## MgO (P4₂/mnm, #136)
GW (G0W0@PBE) results
calculated direct gap E_g,dir: 5.903 eV
experiment: MgO (rock-salt, Fm-3m): band gap 8.0 eV (approximate value)

## SbBN2 (Amm2)
rev-vdW-DF2 results
calculated direct gap E_g,dir: 1.633 eV

## CsInZr₂O₆ (P4/mmm, #123)
HSE06@PBE results
calculated direct gap E_g,dir: 1.593 eV

## BaSrZr₂O₆ (P4/mmm, #123), under an applied pressure of 6 GPa
PBE0@PBE results
calculated direct gap E_g,dir: 6.139 eV

## LaBiAl₂O₆ (R32, #155)
DFT (PBE) results
calculated direct gap E_g,dir: 2.893 eV

## GeSi₂O₆ (C222, #21), under an applied pressure of 3 GPa
r2SCANh results
calculated direct gap E_g,dir: 6.078 eV

## ordered CdSe₀.₇₅S₀.₂₅ (P4̄3m, #215)
HSE06 hybrid DFT results
calculated direct gap E_g,dir: 1.700 eV

## Pb2HfZrO6 (P4/mmm)
rVV10 results
calculated direct gap E_g,dir: 2.371 eV

## Pb₂Si₂S₄TeSe₃, two-dimensional structure
HSE06 hybrid DFT results
calculated direct gap E_g,dir: 1.337 eV

## Zn2SeTe (P3m1)
HSEsol results
calculated direct gap E_g,dir: 1.406 eV
experiment: ZnSe0.5Te0.5 (alloy, F-43m): band gap 2.3 eV

## NaBiF₂Br₂ (P4mm, #99), (001) plane strained biaxially by +2%
PBE+D4 results
calculated direct gap E_g,dir: 1.726 eV

## MgHf2O5 (Cmcm), +0.75% uniaxial strain along [001]
DFT (PBE) results
calculated direct gap E_g,dir: 5.059 eV

## ZnCdSn₂O₆ (R3, #146), +3.6% [0001] uniaxial strain
DFT (PBEsol) results
calculated direct gap E_g,dir: 1.054 eV

## SnSiO4 (F-43m)
MS2 results
calculated direct gap E_g,dir: 3.385 eV

## In₂GeSiO₇ (Cm, #8), [001]–[010] shear strain: +2.25%
rSCAN results
calculated direct gap E_g,dir: 3.192 eV

## B1 LiCl, (001) plane strained biaxially by -2%
GW (G0W0@LDA) results
calculated direct gap E_g,dir: 9.268 eV
experiment: unstrained LiCl (rock salt, Fm-3m): band gap 9.4 eV (mostly low-temperature values)

## BiVO₄ (P4/nbm, #125), +2.4% strain along [100], no Poisson relaxation
vdW-DF results
calculated direct gap E_g,dir: 1.554 eV

## SnGeSi₂O₈ (Pm, #6), (001) plane strained biaxially by +2%
GW (G0W0@PBE) results
calculated direct gap E_g,dir: 4.171 eV

## Pb₂LaTaO₆ (Pmm2, #25)
HSE06 hybrid DFT results
calculated direct gap E_g,dir: 3.042 eV

## CsSb₄F₁₃ (I4̄, #82)
HSE06@PBE results
calculated direct gap E_g,dir: 6.161 eV

## Sn₂Ge₂SeTe₃ (Pm, #6), (001) plane strained biaxially by -0.5%
PBE0@PBE results
calculated direct gap E_g,dir: 1.479 eV

## InGaAlSb₃ (P3m1, #156)
HSE06 hybrid DFT results
calculated direct gap E_g,dir: 0.174 eV

## ordered In₀.₅Ga₀.₅N (P3m1, #156)
DFT (PBEsol) results
calculated direct gap E_g,dir: 0.207 eV
experiment: In0.5Ga0.5N (alloy, wurtzite, P63mc): band gap 1.75 eV (film, 295 K, optical absorption)

## Sc₂Se₂Te (R3̄m, #166)
DFT-LDA results
calculated direct gap E_g,dir: 1.276 eV